DFT-r2SCAN predicts that orthorhombic O7 Sm3 Ta1 [C2221] (remark: 4f levels left out) has a theoretical direct band gap of 4.30 eV. DFT-HSE06 gives perovskite CsCaH3 [Pm-3m] a theoretical direct band gap of 4.30 eV. DFT-HSE06 predicts that orthorhombic Cd1 Na1 P1 [Pnma] has a theoretical direct band gap of 0.87 eV. r²SCAN+rVV10 gives Sn2(SO4)F2 [P2] a theoretical direct band gap of 3.05 eV. DFT-r2SCAN gives KCuS [P4/nmm] a theoretical direct band gap of 0.93 eV. r²SCAN+rVV10 predicts that Cs2Se [Fm-3m] has a theoretical direct band gap of 2.65 eV. DFT-HSE06 gives PrBiO3 [Pnma] (remark: 4f levels left out) a theoretical direct band gap of 3.78 eV. DFT-HSE06 gives orthorhombic Ba1 O3 Th1 [Imma] a theoretical direct band gap of 5.11 eV. DFT-HSE06 gives tetragonal Br2 I1 Li1 [P42/m] a theoretical direct band gap of 2.80 eV. DFT-HSE06 predicts that monoclinic Ca1 Ge4 Sn1 Te6 [Cm] has a theoretical direct band gap of 1.20 eV. DFT-HSE06 gives monoclinic Cd2 La1 Na1 O4 [P2/m] a theoretical direct band gap of 3.40 eV and a ρ of 6.59 g cm⁻³. r²SCAN+rVV10 gives monoclinic Li3 Mo1 Na1 O5 [Cc] a theoretical direct band gap of 3.25 eV. Experimentally, Ag3AuSe2 (I4132) has a band gap of 0.9 eV (powder, diffuse reflectance). DFT-HSE06 gives fischesserite Ag3AuSe2 a theoretical direct band gap of 0.96 eV and a theoretical band gap in the presence of spin-orbit coupling of 0.98 eV. DFT-HSE06 predicts that monoclinic O3 Se1 Sr1 [P21/m] has a theoretical direct band gap of 5.11 eV. DFT-HSE06 predicts that Rb5Hf2Cl13 [C2/m] has a theoretical direct band gap of 4.43 eV. In experiments on K4Hf3Se14 (C2/c), the band gap is 2.02 eV (optical). r²SCAN+rVV10 predicts that K4Hf3Se14 [C2/c] has a theoretical direct band gap of 1.88 eV. DFT-r2SCAN predicts that RbBr3 [I4/mcm] has a theoretical direct band gap of 2.37 eV. DFT-HSE06 predicts that tetragonal F4 Hg1 Pb1 [P4/mmm] has a theoretical direct band gap of 4.04 eV. DFT-HSE06 gives CsAgTe [P63/mmc] a theoretical direct band gap of 1.47 eV. r²SCAN+rVV10 predicts that tetragonal Ag1 Br2 Li1 [I-42d] has a theoretical direct band gap of 2.84 eV. DFT-HSE06 gives monoclinic Br2 Cl2 Te1 [P2/c] a theoretical direct band gap of 3.14 eV. r²SCAN+rVV10 gives cubic Cl6 Cs2 Ge1 Mg1 [Fm-3m] a theoretical direct band gap of 3.79 eV. DFT-HSE06 predicts that half-Heusler ScAuSn [F-43m] has a theoretical direct band gap of 1.68 eV. DFT-HSE06 gives hexagonal Mo1 P2 Si2 Te2 [P-6m2] a theoretical direct band gap of 1.02 eV. DFT-HSE06 gives rhombohedral Al1 As2 In1 [R3m] a theoretical direct band gap of 1.39 eV. r²SCAN+rVV10 gives rhombohedral Ga2 Mg1 N4 Zr1 [R3m] a theoretical direct band gap of 2.49 eV. DFT-HSE06 predicts that trigonal Hf1 O8 W3 [P3m1] has a theoretical direct band gap of 2.15 eV, a ρ of 10.31 g cm⁻³ and a decomposition energy ΔE_d (compound minus competing phases) of 19 meV per atom. HSE06+D3 predicts that monoclinic Ge1 I5 La3 [P21/m] has a theoretical direct band gap of 0.54 eV, a theoretical band gap in the presence of spin-orbit coupling of 0.50 eV, a ρ of 5.46 g cm⁻³ and a decomposition energy ΔE_d (compound minus competing phases) of 82 meV per atom. DFT-HSE06 gives rhombohedral Bi2 Cs2 Pb1 Te5 [R3m] a theoretical direct band gap of 1.45 eV. When O2 Te1 (alpha-O2 Te1 (paratellurite), P41212) is measured, the smallest direct gap is 3.79 eV (powder, diffuse reflectance spectroscopy). DFT-PBE predicts that orthorhombic O2 Te1 [Pbcn] has a theoretical direct band gap of 2.33 eV. DFT-HSE06 gives tetragonal As1 Cu1 Mg1 [P4/nmm] a theoretical direct band gap of 0.36 eV, a ρ of 5.43 g cm⁻³ and a decomposition energy ΔE_d (compound minus competing phases) of 6 meV per atom. DFT-HSE06 predicts that monoclinic Al1 Mo1 O4 [C2/m] has a theoretical direct band gap of 2.25 eV.